Task: estimate the r²SCAN+rVV10 result for PbZn$_4$S$_3$Se$_2$ [Imm2].
Answer: V/N 23.1 Å3/atom

Task: estimate the DFT (PBEsol) result for LiScPb$_2$O$_6$ [R3].
Answer: compression modulus 104 GPa

Task: estimate the DFT-LDA result for TiRh$_2$Al$_5$ [P2/m].
Answer: V/N 14.2 Å3/atom

Task: estimate the DFT (PBEsol) result for Rb$_5$AgAs$_2$ [R$\bar{3}$m].
Answer: stiffness matrix element C13 5.21 GPa, stiffness matrix element C33 41.05 GPa, stiffness matrix element C44 3.52 GPa, Poisson's ratio (Hill) 0.324, v$_L$ (polycrystal) 2.539 km s⁻¹ and speed of sound (shear waves, polycrystal) 1.295 km s⁻¹

Task: estimate the PET-OMat-S (machine-learned potential) result for V$_2$Co$_4$PtGeSi$_4$ [I4mm].
Answer: V/N 12.0 Å3/atom

Task: estimate the PET-OMat-S (machine-learned potential) result for SnPb$_5$SeTe$_5$ [Pm] (remark: without LO-TO splitting).
Answer: highest optical phonon frequency at Γ 124 1/cm

Task: estimate the r2SCAN meta-GGA result for MnRu$_2$PtNi$_4$ [P4/mmm].
Answer: net spin moment 1.34 Bohr magnetons per atom

Q: What does r2SCAN meta-GGA give for rutile vanadium(IV) oxide [P4$_2$/mnm]?
A: The a is 4.545 Å, the unit-cell parameter c is 2.836 Å, the density is 4.702 g/cm^3, the average nearest-neighbor distance is 1.913 Å, the smallest first-neighbour distance of oxygen is 1.913 Å and the longest O bond length in the first coordination shell is 1.929 Å.
When VO2 (P42/mnm) is measured, a = 4.555, c = 2.851 Å (rutile, metallic phase, above 340 K transition) and the density is 4.65 g/cm³ (tetragonal, theoretical density).

Task: estimate the r2SCAN meta-GGA result for Mo$_3$SSe$_5$ [Cm] (remark: doubtful: it includes the strain energy of another functional's geometry).
Answer: formation enthalpy -0.78 eV atom⁻¹

Q: What does PBEsol+DMFT give for MnRh2In [P4/mmm] (+2% biaxial strain in the (001) plane)?
A: The largest screened d-shell local moment in the paramagnetic phase is 4.032 Bohr magnetons and the largest instantaneous d-electron local moment is 4.128 Bohr magnetons.

Q: What does HSE06 hybrid DFT give for MgTiPt$_6$ [P4/mmm]?
A: The D(E) averaged from about 0.2 eV below to about 0.2 eV above E$_F$ is 0.473 states/eV per atom.

Q: What does AM05 give for tungsten monocarbide [P6$_3$/mmc]?
A: The V/N is 10.3 Å3/atom.
Measurements on WC (P-6m2) find a volume of 10.38 Å³/atom (300 K, diffraction).

Task: estimate the r2SCAN meta-GGA result for YGeTaO6 [P312] (-3% biaxial strain in the (0001) plane, other dimensions held).
Answer: average nearest-neighbor distance 1.924 Å, smallest first-neighbour distance of oxygen 1.872 Å and longest O bond length in the first coordination shell 1.963 Å

Q: What does MS-B86bl give for CrMn$_2$Cu [Fm$\bar{3}$m] (remark: doubtful)?
A: The computed band gap is 0.00 eV.

Q: What does r2SCAN meta-GGA give for Zr$_2$WGe$_2$ [P4/mbm]?
A: The V/N is 17.8 Å3/atom.

Task: estimate the DFT (PBEsol) result for Rh$_7$Co [Fm$\bar{3}$m] (remark: not the ground state).
Answer: formation enthalpy 0.04 eV atom⁻¹

Q: What does HSE06 hybrid DFT give for bismuth orthophosphate [I4$_1$/a]?
A: The CBM effective mass is 0.62 m_e.

Q: What does DFT (PBEsol) give for Ca$_2$Au$_2$Cu$_3$ [C2/m]?
A: The D(E) averaged from about 0.2 eV below to about 0.2 eV above E$_F$ is 0.311 states/eV per atom.

Task: estimate the vdW-DF result for LaIrPd [Imma] (+1.5% biaxial strain in the (001) plane).
Answer: D(E) averaged from about 0.2 eV below to about 0.2 eV above E$_F$ 0.619 states/eV per atom

Task: estimate the RPA@r²SCAN result for SiTe3 [P4/mmm].
Answer: formation enthalpy 0.28 eV atom⁻¹

Task: estimate the DFT (PBEsol) result for BaCrF$_6$ [R$\bar{3}$m] (ferromagnetic (0001) planes stacked antiferromagnetically).
Answer: maximum site-projected spin moment 1.882 Bohr magnetons and E − E(FM start) 36.87 meV per Cr atom

Q: What does MACE-MPA-0 (machine-learned potential) give for HfZrCr$_4$ [P$\bar{3}$m1]?
A: The modulus of rigidity (Hill average) is 44.53 GPa, the Young's modulus E in the Hill approximation is 123.8 GPa, the stiffness matrix element C11 is 262.7 GPa, the stiffness matrix element C12 is 154.2 GPa, the stiffness matrix element C13 is 152.7 GPa and the stiffness matrix element C33 is 241.7 GPa.

Q: What does HSE06+D3 give for CdI2-type silicon(IV) sulfide (at 2 GPa)?
A: The V/N is 17.1 Å3/atom.
When SiS2 (I-42d) at ambient pressure is measured, the volume is 21.34 Å³/atom (diffraction).

Q: What does r²SCAN-L give for CoAg [R-3m] (+0.8% biaxial strain in the (0001) plane)?
A: The D(E) averaged from about 0.2 eV below to about 0.2 eV above E$_F$ is 0.661 states/eV per atom, the average electron speed at the Fermi level is 4.661 10⁵ m/s, the degree of spin polarisation around E$_F$ is -58.14 % and the maximum site-projected spin moment is 1.842 Bohr magnetons.